DFT results

crystal & symmetry & system & theory & remark & result & expt. \\
\hline
Pt₂CuAl & P4/mmm, #123 & Pb substitutional on Al (PbAl), on 1 of 8 sublattice sites & PBE & - & density of states N(E) averaged over approximately EF ± 0.4 eV 0.208 states/eV per atom & - \\
aluminum nitride (AlN) & P6̄m2, #187 & - & r²SCAN & - & computed bandgap energy 2.41 eV & AlN (P63mc): band gap = 6.0 eV (direct) \\
Sb4S5Se & Cm & sheet, 2 layers & PBE+D3(BJ) & doubtful & VBM depth below vacuum 5.25 eV & - \\
Sc₉B₃In₂Sn & P3̄m1, #164 & - & PBEsol & - & volume 19.8 Å³ per atom & - \\
ScSnSe₂I (100) & I4̄m2, #119 & d_slab = 6.8 Å & PBE & - & avg. NN distance rNN 2.703 angstrom; film thickness t from the outermost nuclear positions 6.403 angstrom; closest atom–atom distance 2.476 angstrom & - \\
MgZn₂O₃ & P3m1, #156 & N substitutional on O (NO) (site 3 of 6), 5.56% N substitution & PW91 & - & computed largest energy gap near the Fermi level 1.278 eV; computed gap between the highest occupied and lowest unoccupied levels 0.000 eV & MgZn2O3 (alloy, P63mc): band gap = 3.99 eV (film, optical transmission) \\
6R-tantalum disulfide & - & - & rVV10 & - & density of states N(E) averaged over approximately EF ± 0.4 eV 0.534 states/eV per atom & - \\
GeBi₂Te₄ & R3m, #160 & ultrathin sheet, 1L & MS2 & doubtful & VBM depth below vacuum 4.72 eV & - \\
WCTe & Cmc2₁, #36 & ultrathin sheet, 1L & PBEsol & - & electron work function 4.16 eV & - \\
In₂Sn (010) & C2/m, #12 & d_slab = 5.0 Å & PBE & doubtful: it includes the strain energy of another functional's geometry & surface energy σ 0.33 J m⁻² & - \\
MoSeTe & - & Br substituting for Te (site 1 of 2) in a sheet, 8.33% Br & r²SCAN & doubtful & electron work function 4.84 eV & - \\
PtSeTe & P3m1, #156 & - & PBEsol & - & volume 21.8 Å³ per atom & - \\
SrCaC₂O₆ & R3̄, #148 & - & PBEsol & - & mh* (harmonic average over directions) 2.511 m0; G_VRH 26.75 GPa; Young's modulus (Voigt–Reuss–Hill average) 71.63 GPa; frequency of the highest optical mode at Γ in the computed cell 1431 cm^-1; enthalpy of mixing ΔH_mix from the R3̄c end members CaCO₃ and SrCO₃ -3.245 meV atom⁻¹; Poisson's ratio (Hill) 0.339 & - \\
CdI2-type magnesium chloride & - & - & PBE+D3(BJ) & - & C44 5.03 GPa; Poisson's ratio (Hill) 0.256 & - \\
CoRhAl (112̄0) & P3m1, #156 & d_slab = 6.7 Å & PBEsol & - & magnetization M 0.50 μB/atom & - \\
Zn3CdSe2STe & Pmm2 & - & r²SCAN & - & formation energy per atom -0.76 eV per atom & - \\
MgIn₂TiN₄ & P6̄m2, #187 & - & PBEsol & - & lattice constant a 3.520 angstrom; lattice constant c 9.830 angstrom; ρ 5.633 g/cm^3; avg. NN distance rNN 2.070 angstrom; average distance d_avg from In to the 4 nearest atoms 2.142 angstrom & - \\
CuPt-ordered GaP₀.₅As₀.₅ (112̄0) & R3m, #160 & d_slab = 7.8 Å & PBEsol & - & VBM depth below vacuum 5.15 eV & - \\
beta-manganese dioxide & - & - & PBEsol & not the ground state & formation energy per atom -1.74 eV per atom & formation enthalpy = -520.9 kJ/mol (pyrolusite, 298 K) \\
WMo₂ (110) & I4/mmm, #139 & d_slab = 11.1 Å & r²SCAN & - & computed bandgap energy 0.00 eV & - \\
ScInAlN₃ (112̄0) & P3m1, #156 & d_slab = 7.9 Å & PBE & - & surface energy σ 1.98 J m⁻² & - \\
Ta2Nb2CuAgAl10 & I4/mmm & - & PBE & - & lattice constant a 5.482 angstrom; lattice constant c 17.29 angstrom & - \\
Pb₄Sn₃S₂Se₅ & C2, #5 & Al substitutional on Sn (AlSn) (next to 6 Se), on 1 of 6 sublattice sites & PBE & - & computed largest energy gap near the Fermi level 0.354 eV; computed gap between the highest occupied and lowest unoccupied levels 0.000 eV & - \\
CdCl2-type cobalt chloride & R3̄m, #166 & ultrathin sheet, N = 4 layers & vdW-DF-cx & - & magnetization M 1.00 μB/atom & - \\
NaMo₃S₃ (0001) & P6₃/m, #176 & d_slab = 8.9 Å & LDA & - & electron affinity (EA) 4.65 eV & - \\
LaIn2Ga4 & Cmm2 & - & r²SCAN & doubtful: it includes the strain energy of another functional's geometry & formation energy per atom -0.35 eV per atom & - \\
D019 WCo₃ & - & Mo substitutional on W (MoW), on 1 of 6 sublattice sites & AM05 & doubtful: the average over energy may be far from the value at the Fermi level itself, and can even change the other way & density of states N(E) averaged over approximately EF ± 0.4 eV 0.945 states/eV per atom & - \\
TiVSi₄ (001) & P2/c, #13 & d_slab = 11.5 Å & PBE & doubtful: it includes the strain energy of another functional's geometry & surface energy σ 1.95 J m⁻² & - \\
TiMo₃S₄Se₄ & Pmm2, #25 & neutral missing Mo atom (VMo) (site 1 of 3), supercell size: 24 atoms, reference: pure elements & r²SCAN & doubtful: it includes the strain energy of another functional's geometry & energy of formation 2.82 eV & - \\
Co₂ZrSi₂ & I4/mmm, #139 & Ga substitutional on Si (GaSi), on 1 of 10 sublattice sites & PBE & - & density of states N(E) averaged over approximately EF ± 0.4 eV 0.570 states/eV per atom & - \\
nickel arsenide (NiAs) & - & film with its surfaces parallel to the (112̄0) planes, ca. 7 Å thick & PBE & - & density of states N(E) averaged over approximately EF ± 0.2 eV 0.605 states/eV per atom & - \\
SD-Li₂PNO₂ & - & Ge substitutional on P (GeP), on 1 of 6 sublattice sites & PBEsol & - & total spin moment ms of the cell 1 μB; maximum local spin moment 0.201 μB & - \\